DFT results

[DFT (PBE)] GaAlPSb (space group R3m, rhombohedral) (remark: doubtful: the gap is so narrow that the bands may be inverted): hole mass (harmonic mean over directions) = 0.132 m_e
[DFT (PBE)] SrCdSi₃ (space group I4mm, tetragonal): density of states within about 0.2 eV of the Fermi level = 0.318 states/eV per atom
[DFT (PBEsol)] YInN₂ (space group P4/mmm, tetragonal): theoretical band gap = 0.0 eV
[PBE0] Sr₂ZrTiO₆ (space group P4/mmm, tetragonal), ordered, space group P4/mmm, 67% unlike pairs (remark: doubtful: it includes the strain energy of another functional's geometry): energy relative to the Fm-3m order = 16.25 meV/atom
[HSE06 hybrid DFT] La₂NiZnO₆ (space group R3̄, rhombohedral), -1.5% [0001] uniaxial strain: theoretical band gap = 2.2 eV
[PET-OMAD-S (machine-learned potential)] Hf₃SnO₈ (space group Pmm2, orthorhombic), -1% [100] uniaxial strain: volume = 11 Å³/atom
[SCAN] fcc Pt, at 6 GPa: volume = 15 Å³/atom; vs experiment: Pt (Fm-3m) at ambient pressure: volume = 15.08 Å³/atom (diffraction)
[DFT-LDA] GeScSbSe4 (space group I-4m2), -2.4% uniaxial strain along [001] (remark: doubtful: the gap is so narrow that the bands may be crossed or inverted): theoretical smallest direct gap = 0.119 eV
[WC] Cd₂AsCl (space group R3̄m, rhombohedral): density of states within about 0.2 eV of the Fermi level = 0.211 states/eV per atom, mean Fermi velocity = 5.675 10⁵ m/s
[DFT (PBE)] Ta₃AlC₂ MAX phase, biaxial ε_∥ = -0.75%, (0001) plane: lattice constant a = 3.078 Å, lattice constant c = 19.38 Å, density = 12.41 g/cm³, mean distance to the nearest neighbour = 2.305 Å, shortest distance from Ta to its first shell of neighbours = 2.187 Å, longest distance from Ta to its first shell of neighbours = 2.216 Å; vs experiment: unstrained Ta3AlC2 (P63/mmc): a = 3.1, c = 19.2 Å (293 K, diffraction), density = 12.2 g/cm³ (theoretical density from lattice parameters)
[DFT (PBE)] In₆PAs₃Sb₂ (space group P3m1, trigonal), biaxial ε_∥ = +2.4%, (0001) plane: lattice constant a = 4.162 Å, lattice constant c = 20.48 Å, density = 6.422 g/cm³, mean distance to the nearest neighbour = 2.886 Å, strain normal to the (0001) plane = -2.709 %
[DFT (PBEsol)] ZrNbCN (space group P4/mmm, tetragonal), -1% [001] uniaxial strain (remark: without LO-TO splitting): top optical phonon = 590 cm-1
[r2SCAN meta-GGA] Sc2YAlO6 (space group P-6m2): volume = 12 Å³/atom
[DFT (PBE)] Li₅PS₄Cl₂ (space group Amm2, orthorhombic): theoretical smallest direct gap = 2.771 eV
[MACE-MPA-0 (machine-learned potential)] PdNiSi4 (space group R-3m) (remark: doubtful: it relaxed to a cell whose proportions differ from the given one's by over 8%; without LO-TO splitting): top optical phonon = 307 cm-1
[rev-vdW-DF2] CuO (space group P4/nmm, tetragonal): volume = 12 Å³/atom; vs experiment: CuO (C2/c): volume = 10.13 Å³/atom (diffraction)
[DFT (PBEsol)] Bi₄P₂Te₅Se (space group P3m1, trigonal): volume = 29 Å³/atom
[LAK] KCNS (space group Pbcm): energy of formation = -0.6 eV/atom; vs experiment: formation enthalpy = -200.16 kJ/mol (298 K)
[rev-vdW-DF2] C (space group Fd3̄m, cubic): Poisson's ratio (Hill average) = 0.074, Vickers hardness (empirical estimate) = 78.05 GPa, longitudinal speed of sound in a polycrystal = 17.89 km/s, transverse speed of sound in a polycrystal = 12.13 km/s, elastic Debye temperature = 2208 K; vs experiment: Poisson's ratio = 0.068 (diamond, treated as isotropic solid), Vickers hardness = 98.067 GPa (diamond, CVD diamond), longitudinal speed of sound = 18000 m/s (diamond, average value), transverse speed of sound = 12.8 km/s (diamond), Debye temperature = 1850 K (diamond)
[vdW-DF-cx] PbHgTe2 (space group P3m1): energy of formation = 0.0 eV/atom
[r2SCAN meta-GGA] In₂VPO₈ (space group Amm2, orthorhombic): lattice constant a = 6.745 Å, lattice constant b = 5.546 Å, lattice constant c = 8.246 Å, density = 4.732 g/cm³, mean distance to the nearest neighbour = 1.700 Å, shortest distance from In to its first shell of neighbours = 2.096 Å
[DFT (PBEsol)] IrAl₃ (space group Pm3̄m, cubic) (remark: doubtful): mean Fermi velocity = 9.360 10⁵ m/s
[DFT (PBEsol)] AgInFe₂Te₄ (space group I4̄2m, tetragonal), biaxial ε_∥ = +0.75%, (001) plane: net moment = 0.0 μB/atom
[r²SCAN+rVV10] TaSi₂ (space group I4/mmm, tetragonal): elastic Debye temperature = 558.2 K; vs experiment: TaSi2 (P6422): Debye temperature = 552 K (from elastic constants by resonant ultrasound spectroscopy)
[PBE+D3(BJ)] AlBP₂ (space group P6̄m2, hexagonal): volume = 15 Å³/atom
[DFT (PBE)] CdZnSSe (space group Pmm2, orthorhombic), +3.6% [010] uniaxial strain: mean electron mass = 0.11 m_e
[PET-MAD-S 1.6+D3(BJ) (machine-learned potential)] La₂PbS₄ (space group I4̄2d, tetragonal), +3% [110] uniaxial strain: energy relative to the unstrained cell = 2.921 meV/atom, uniaxial stress, positive in tension = 1.004 GPa
[DFT (PBEsol)] CeFeSi (space group P4/nmm, tetragonal): net moment = 0.1 μB/atom
[PET-OMAD-S (machine-learned potential)] AgSb₂ (space group P2₁/c, monoclinic): energy of formation = 0.1 eV/atom
[GW (G0W0@PBE)] half-Heusler TiCoAs (space group F-43m): theoretical band gap = 1.5 eV
[r2SCAN meta-GGA] BiFeO3 (space group R3c), spins alternating (0001) planes: net moment = 0.0 μB/atom; vs experiment: BiFeO3 (perovskite): saturation moment per atom = 0.01 μB (in a saturating field, 5 K, weak ferromagnetism of canted antiferromagnet, epitaxial film, SQUID magnetometry)
[DFT (PBE)] YSeH (space group P6̄m2, hexagonal), +1.5% biaxial strain parallel to (0001), zero out-of-plane strain: hole mass (harmonic mean over directions) = 0.215 m_e, energy relative to the unstrained cell = 4.742 meV/atom, mean in-plane stress, positive in tension = 3.015 GPa